SiGe [P6₃mc]
functional: DFT (PBEsol)
elastic stiffness c33: 184.0 GPa
elastic stiffness c44: 47.83 GPa
ν_VRH: 0.215
HV (empirical estimate): 8.643 GPa
longitudinal acoustic velocity (polycrystalline average): 6.325 km/s
isotropic aggregate VS: 3.811 km/s

YSc₂In₂N₅ [R3m], uniaxial strain ε = +1% along [0001]
functional: DFT (PBEsol)
mean atomic volume: 12.4 Å³/atom

Bi₁₂HfO₂₀ [I23], under biaxial strain of +3.6% in the (001) plane, other dimensions fixed
functional: HSE06 hybrid DFT
theoretical direct gap Eg,dir: 3.829 eV

α′-Ag₃In
functional: LDA (VWN)
N(E) within ~0.2 eV of EF: 0.300 states/eV per atom
⟨vF⟩: 12.37 10⁵ m/s

NbWMoSe₆ [Cm], -3% (010) biaxial strain
functional: HSE12
N(E) within ~0.2 eV of EF: 0.287 states/eV per atom

ZrTi₂MoN₄ [R3m]
functional: DFT-LDA
remark: doubtful: the average over energy may be far from the value at the Fermi level itself, and can even change the other way
N(E) within ~0.2 eV of EF: 0.450 states/eV per atom

Sb₂Se₂Te [R3̄m], uniaxial strain ε = +2% along [0001]
functional: DFT-LDA
mean atomic volume: 27.4 Å³/atom
measured: unstrained Sb2Se2Te (R3m): volume = 28.79 Å³/atom (diffraction)

2H-LiTaSe₂
functional: optB88-vdW
B0: 73 GPa